Simulation summary

With GGA-PBEsol, we obtain for a two-dimensional (2D) nanosheet of CoNiO4 (uniaxially strained by -2% along a shortest lattice vector) a near-Fermi-level density of states (DOS, window half-width ≈ 0.2 eV) of 0.436 states/eV per atom, a spin polarization around the Fermi energy of -95.02 %, a maximum local spin moment of 0.713 μ_B, an elastic strain energy of 4.108 meV per atom and an in-plane uniaxial stress (+ tensile, − compressive) of -2.859 N/m.
With PET-OMAD-S+D3(BJ) (machine-learned potential), we obtain for FeGa3 in P42/mnm (+2% biaxial strain in the (001) plane, other dimensions held) an elastic strain energy of 9.734 meV per atom and an average in-plane stress (tensile positive) of 4.984 GPa.
Calculations on ScYAl2O6 in P-3m1 with MACE-MPA-0+D3(BJ) (machine-learned potential) (remark: without LO-TO splitting) yield a highest-frequency Γ mode without LO–TO splitting of 806 cm-1.
When MgH2SO5 (C2/c) is measured, the volume is 9.85 Å³/atom (193 K, diffraction). With SevenNet-l3i5 (machine-learned potential), we obtain for MgH2SO5 in C2/c, No. 15 a V/N of 10.3 Å^3/atom.
With GGA-PBEsol, we obtain for PtMn2 in Immm, No. 71 (in the unit cell of PtNi2) a total magnetic moment per atom of 0.53 Bohr magnetons per atom.
With SevenNet-0 (machine-learned potential), we obtain for Ge2Sb2S2Te3 in Cm, No. 8 an enthalpy of formation of -0.11 eV per atom.
Calculations on IrCo2Ga3 in P4/mmm, No. 123 (at 9 GPa) with GGA-PBE yield a total magnetic moment per atom of 0.09 Bohr magnetons per atom.
With PBEsol+D3, we obtain for MgCdZn2O4 in Amm2 (+1.2% biaxial strain in the (001) plane) a CBM effective mass of 0.18 m_e.
Calculations on chalcopyrite CuBS2 (biaxially strained by -2.4% in the (001) plane) with GGA-PBEsol yield a lowest zone-centre optic mode frequency (negative when imaginary) of 106.9 cm-1, a mean electronic dielectric constant ε∞ of 8.700 and a n_avg (long-wavelength limit, mean over directions) of 2.950.
With GGA-PBE, we obtain for antiperovskite Mn3PdN in Pm-3m, No. 221 (ferromagnetic (111) planes stacked antiferromagnetically) (remark: doubtful) a calculated density of 7.985 g/cm³.
With GGA-PBEsol, we obtain for a two-dimensional (2D) nanosheet of InSe (indium monoselenide) an average in-plane Young's modulus of the sheet of 49.99 N/m.
Calculations on Ti2WMoSi4 in Pm, No. 6 (biaxially strained by +1% in the (001) plane) with GGA-PBE yield an a-axis length of 4.910 Å, a b-axis length of 4.079 Å, a unit-cell parameter c of 5.903 Å, a calculated density of 6.854 g/cm³, an average nearest-neighbor distance ⟨dNN⟩ of 2.545 Å and a shortest Mo nearest-neighbour distance of 2.555 Å.
With GGA-PBE, we obtain for NbTaSi in Ima2 (remark: doubtful: it includes the strain energy of another functional's geometry) an enthalpy of formation of -0.58 eV per atom.
Calculations on BaSrHf2O6 in Cmmm, No. 65 with GGA-PBE yield a computed min. direct gap of 3.778 eV.
Calculations on Al3P2As in Imm2, No. 44 (uniaxially strained by -1% along [001]) with GFN1-xTB (tight binding) yield a V/N of 21.4 Å^3/atom.
With GGA-PBE, we obtain for TaNbCo4 in P-6m2, No. 187 (biaxially strained by +1.6% in the (0001) plane) an a-axis length of 4.843 Å, a unit-cell parameter c of 7.638 Å, a calculated density of 10.91 g/cm³, an average nearest-neighbor distance ⟨dNN⟩ of 2.505 Å, a shortest Ta nearest-neighbour distance of 2.750 Å and a maximum first-shell Ta–neighbour separation r_max of 2.955 Å.
With r²SCAN, we obtain for GeTe (germanium telluride) in P63/mmc, No. 194 (remark: doubtful: it includes the strain energy of another functional's geometry) an energy relative to the rock-salt phase of 64.72 meV per atom.
With RPBE, we obtain for RuPtPdNi in Pmmm, No. 47 (remark: doubtful: it includes the strain energy of another functional's geometry) an enthalpy of formation of 0.18 eV per atom.
Experiment gives Bi2Te1.5S1.5 (alloy, R-3m) a band gap of 0.2 eV (ARPES at 10-80 K). With r2SCAN+rVV10, we obtain for Bi4S3Te3 in C2/m, No. 12 (remark: doubtful: the gap is so narrow that the bands may be crossed or inverted) a computed E_gap of 0.14 eV.
With GGA-PBE, we obtain for zinc blende SnGe ([110], [001] shear strain component = +1.5%) an average nearest-neighbor distance ⟨dNN⟩ of 2.681 Å, a shortest Ge nearest-neighbour distance of 2.681 Å and a maximum first-shell Ge–neighbour separation r_max of 2.694 Å.
Calculations on Lu2GaScSe6 in P-6m2, No. 187 with LDA yield a lowest zone-centre optic mode frequency (negative when imaginary) of -126.4 cm-1.
With LDA (VWN), we obtain for Hg2STe in P3m1 (+2% uniaxial strain along [0001]) a computed E_gap of 0.00 eV.
With GGA-PBE, we obtain for TaSnS4 in P-3m1 a near-Fermi-level density of states (DOS, window half-width ≈ 0.2 eV) of 0.318 states/eV per atom.
Calculations on B6N5P in R3, No. 146 (biaxially strained by -3.6% in the (0001) plane) with GGA-PBEsol yield an a-axis length of 4.452 Å, a unit-cell parameter c of 13.34 Å, a calculated density of 3.610 g/cm³, an average nearest-neighbor distance ⟨dNN⟩ of 1.564 Å, a shortest P nearest-neighbour distance of 1.777 Å and a maximum first-shell P–neighbour separation r_max of 1.811 Å.
Calculations on Ti4NiCu3Al4 in Pm, No. 6 with GGA-PBE yield an enthalpy of formation of -0.34 eV per atom.
Calculations on a sheet of Sn2SSe3 with PBE0@PBE yield an E_vac − E_VBM of 6.93 eV.
With TPSS, we obtain for Ta2AsP in Imm2, No. 44 (biaxially strained by -2.25% in the (001) plane) a near-Fermi-level density of states (DOS, window half-width ≈ 0.2 eV) of 0.135 states/eV per atom.
With PET-MAD-S 1.6 (machine-learned potential), we obtain for chalcopyrite silver aluminum selenide in I-42d, No. 122 a lowest zone-centre optic mode frequency (negative when imaginary) of 35.27 cm-1.
Calculations on Mo2CoNiSi2 in R-3m, No. 166 with GGA-PBEsol yield a V/N of 14.2 Å^3/atom.
With GGA-PBE, we obtain for Hf2TiN3 in P2/m, No. 10 an a-axis length of 5.461 Å, a b-axis length of 3.156 Å, a unit-cell parameter c of 7.710 Å, a calculated density of 11.17 g/cm³, an average nearest-neighbor distance ⟨dNN⟩ of 2.207 Å and a conventional-cell β of 90.07 deg.
Calculations on Nb2CN in P3m1 (+3% biaxial strain in the (0001) plane) with GGA-PBEsol yield a V/N of 13.5 Å^3/atom.
With GGA-PBE, we obtain for Pb2TiSnO6 in I4mm, No. 107 a computed E_gap of 2.50 eV.